First-principles data

δ-Pd2Al3 (P-3m1) by GGA-PBEsol → c-axis resistivity–mean free path product 17.90 10⁻¹⁶ Ω m²
rhombohedral NaNGeO (R3m) by MACE-MPA-0 (machine-learned potential) → second-order elastic constant C44 3.04 GPa, ν (Hill average) 0.325
BAlP2 (R3m) by GGA-PBEsol → minimum optical phonon frequency ω_min at the Γ point (imaginary modes negative) 129.7 cm^-1, ε∞ (isotropic average) 9.942, directionally averaged long-wavelength refractive index 3.153
trigonal CaAl2Si2 (P-3m1) by GGA-PBEsol (remark: doubtful) → ħω_p,ab 2.589 eV
HfWC (P3m1) by GGA-PBEsol → E_form -0.5 eV/atom
alpha-quartz SiO2 (P3121) by PET-OMAD-S (machine-learned potential) (remark: without LO-TO splitting) → top zone-centre optical mode 1125 cm^-1 [measured: highest zone-centre phonon = 1157 cm⁻¹ (1.5 K, infrared reflectivity fit)]
trigonal RuIrAgCu (P3m1) by GGA-PBEsol → second-order elastic constant C13 123.0 GPa, second-order elastic constant C33 332.1 GPa, second-order elastic constant C44 51.76 GPa, direction-averaged Drude plasma frequency 6.183 eV, ħω_p,ab 6.688 eV, unscreened plasma frequency along c 5.022 eV
hexagonal close-packed magnesium, +1% biaxial strain in the (0001) plane by GGA-PBEsol → bulk resistivity at room temperature 4 μΩ-cm [measured: unstrained Mg (P63/mmc): resistivity = 4.39 μΩ cm (polycrystal, 293 K, handbook value)]